First-principles data

rhombohedral PdMgF6 (No. 148), constrained to the PdZnF6 lattice by evGW0@r2SCAN -> computed band gap 6.28 eV
monoclinic Sc4SbTe4 (No. 12), uniaxially strained by -1% along [001] by N12 -> computed band gap 0.00 eV
orthorhombic TaZrV2N4 (No. 25) by HSE12s -> computed band gap 0.00 eV
orthorhombic CdSiO3 (No. 72), constrained to the ZnSiO3 lattice by GW (G0W0 from r2SCAN) -> computed band gap 4.75 eV [measured: unstrained CdSiO3 (P21/c): band gap 5.1 eV (powder, 10 K, synchrotron UV-VUV luminescence excitation edge)]
trigonal Ag3PO4 (No. 164), uniaxially strained by -0.5% along [11-20] by HSE06 -> computed band gap 1.71 eV
delta′-Ti2N by HSE06 -> computed band gap 0.00 eV
trigonal YCuS2 (No. 156) by HSE06 -> computed band gap 2.48 eV
tetragonal CuY2ScN (No. 123) by sX-LDA -> computed band gap 0.00 eV
Cu2AlInSeSTe2 (P1) by PBE0 -> computed band gap 2.01 eV
trigonal Ta3NbHf2C6 (No. 156), constrained to the Ta3NbTi2C6 lattice by LDA -> computed band gap 0.00 eV
cubic Mg2GeO4 (No. 227), uniaxially strained by +3.6% along [001] by LDA -> computed band gap 3.15 eV [measured: Mg2GeO4 (spinel, Fd-3m): optical gap 5.1 eV (film, spectroscopic ellipsometry)]
KIrSe2 (R3m) by BLYP -> computed band gap 0.83 eV
orthorhombic Au2In (No. 63) by PBEsol -> computed band gap 0.00 eV
rhombohedral FeScF6 (No. 148) by GW (G0W0 from HSE06) -> computed band gap 8.80 eV
monoclinic Sn2ZnO2Cl2 (No. 12) by HSE06 -> computed band gap 3.00 eV
monoclinic In2Ga2TeSeS2 (No. 8) by PBEsol+D3(BJ) -> computed band gap 0.56 eV
3R-WSe2 by RS-DDH -> computed band gap 1.43 eV [measured: WSe2 (phase not stated): band gap 1.2 eV (multilayer, approximate)]
monoclinic Sr2As2O2S3 (No. 12) by optB86b-vdW -> computed band gap 1.22 eV
Nb2ZnC (P63/mmc), +2% biaxial strain in the (10-10) plane, other dimensions held by r2SCAN+rVV10 -> computed band gap 0.00 eV
monoclinic Sn2PtS6 (No. 12) by HSE06 -> computed band gap 1.58 eV
rock-salt SnSe, ε = -4.5% along [111], all other strain components zero by PBEsol -> computed band gap 0.00 eV [measured: unstrained SnSe (Pnma): band gap 0.88 eV (polycrystal, 95% dense, UV-Vis-NIR reflectance)]
monoclinic Lu2C3N6 (No. 12) by rVV10 -> computed band gap 2.24 eV
ZnSiN2 (I-42d), -0.5% biaxial strain in the (001) plane by HSE06 -> computed band gap 4.64 eV
orthorhombic TaRu4Al3 (No. 47) by LDA -> computed band gap 0.00 eV
monoclinic Hf2TiSeS5 (No. 8) by r2SCAN+D3(BJ) -> computed band gap 0.58 eV
orthorhombic YNaSSe (No. 65) by GW (G0W0 from PBEsol) -> computed band gap 2.95 eV
tetragonal CuGa3As2Te2 (No. 115) by HSE06 -> computed band gap 0.95 eV
LaTaO4 (Cmc21) by r2SCAN+D3(BJ) -> computed band gap 3.89 eV
rhombohedral Al4TeSeS2 (No. 160) by HSE06+D3(BJ) -> computed band gap 1.00 eV
tetragonal BaZrO3 (No. 140) by PBE0 -> computed band gap 5.46 eV [measured: BaZrO3 (cubic perovskite, Pm-3m): band gap 5.3 eV]
hexagonal BaPdO3 (No. 186), uniaxially strained by +1.2% along [11-20] by HSE06 -> computed band gap 3.33 eV
L12 ZrPt3 (No. 221) by TPSS -> computed band gap 0.00 eV